First-principles data

PBEsol run on HfZrMo2Si2 (Cm), on the lattice of HfZrTa2Si2 finished: electron-phonon coupling constant λ = 0.250, electron mean free path at 300 K = 5.043 nm
HSE06 run on ordered PbSn0.5Ge0.5P2 (I-4), at the lattice parameters of Cd2SnGeP4 finished: density of states within about 0.2 eV of the Fermi energy = 0.201 states/eV per atom
LDA run on InGa4P2Sb3 (I-4m2) (remark: doubtful: it includes the strain energy of another functional's geometry) finished: heat of formation = -0.2 eV atom⁻¹
PET-OMAD-S (machine-learned potential) run on SrZrPd2 intermetallic (P4/mmm), biaxial ε_∥ = -1.5%, (001) plane finished: E_strained − E_unstrained = 4.572 meV atom⁻¹, average in-plane stress (σ_xx + σ_yy)/2 (tensile > 0) = -2.285 GPa
PET-OMat-S (machine-learned potential) run on AuTi4C2Sb (P-6m2) finished: elastic stiffness constant C44 = 59.16 GPa, Poisson's ratio from the Hill-averaged bulk and shear moduli = 0.302, v_L (polycrystal) = 5.443 km s⁻¹, polycrystalline transverse sound velocity = 2.897 km s⁻¹, elastic Debye temperature θ_D = 394.4 K
LDA run on SrHgSi (strontium mercury silicide) (P6_3/mmc), +2.4% axial strain in the [0001] direction finished: E_strained − E_unstrained = 1.792 meV atom⁻¹
PBEsol run on Al2NP (P-4m2) finished: polycrystalline transverse sound velocity = 4.713 km s⁻¹, elastic Debye temperature θ_D = 639.6 K
HSE06 run on ZnBaBO3F (P-6), biaxial ε_∥ = +1%, (11-20) plane finished: calculated band gap = 5.4 eV [lab value: unstrained ZnBaBO3F (P-6): optical gap 5.56 eV (UV cut-off)]